Calculated properties

Within PET-MAD-S 1.6 (machine-learned potential), GaAl2As3 [P3m1] is found to have a volume of 23 Å³ per atom. Within PBE+D3(BJ), In4TeSe2S [P3m1] (remark: doubtful: the gap is so narrow that the bands may be inverted) is found to have a hole mass (harmonic mean over directions) of 0.183 m_e. Within DFT-PBEsol, tetragonal CoNi2Si6 [I4/mmm] (at a pressure of 6 GPa) is found to have a density of states within about 0.2 eV of the Fermi level of 0.135 states/eV per atom. orthorhombic HfZr3O8 [Cmmm] (at a pressure of 6 GPa) was studied in DFT-PBEsol, where its lattice constant a equals 7.097 Å, its lattice constant b equals 10.04 Å, its lattice constant c equals 3.548 Å, its density equals 7.623 g/cm³, its mean distance to the nearest neighbour equals 2.166 Å and its shortest distance from Zr to its first shell of neighbours equals 2.171 Å. In experiments on BaF2 (fluorite, Fm-3m), the smallest direct gap is 11.0 eV (single crystal, Γ15-Γ1 interband transition, above exciton peak, reflection spectra). orthorhombic barium difluoride [Pnma] was studied in HSE06@PBE, where its computed smallest direct gap equals 9.012 eV. In experiments on ZrO2 (P21/c), the volume is 11.73 Å³/atom (298 K, diffraction). Within MACE-MPA-0 (machine-learned potential), anatase-type zirconium oxide is found to have a volume of 15 Å³ per atom. Within PET-OMat-S (machine-learned potential), monoclinic W3Ru2Si10 [C2/m] is found to have a lowest optical phonon at the zone centre (negative if imaginary) of 101.4 cm⁻¹. monoclinic SnSi2O6 [C2] (-1.5% strain along [100], no Poisson relaxation) was studied in PBE0@PBE, where its computed smallest direct gap equals 6.057 eV. Within SevenNet-l3i5 (machine-learned potential), Heusler AuCuZn2 (+2% strain along [111], no Poisson relaxation) is found to have an energy relative to the unstrained cell of 2.428 meV/atom and a uniaxial stress, positive in tension of 2.542 GPa. Within DFT-PBE, PbSnSeTe [P4/mmm] (at 4 GPa) is found to have a computed band gap of 0.0 eV. Within DFT-r2SCAN, Sn2Si2CGe3 [R3m] is found to have a lattice constant a of 3.948 Å, a lattice constant c of 39.21 Å, a density of 4.927 g/cm³, a mean distance to the nearest neighbour of 2.370 Å, a shortest distance from Sn to its first shell of neighbours of 2.201 Å and a longest distance from Sn to its first shell of neighbours of 2.593 Å. tetragonal MgSnO2 [P4mm] was studied in GW (G0W0@PBE), where its computed band gap equals 2.3 eV.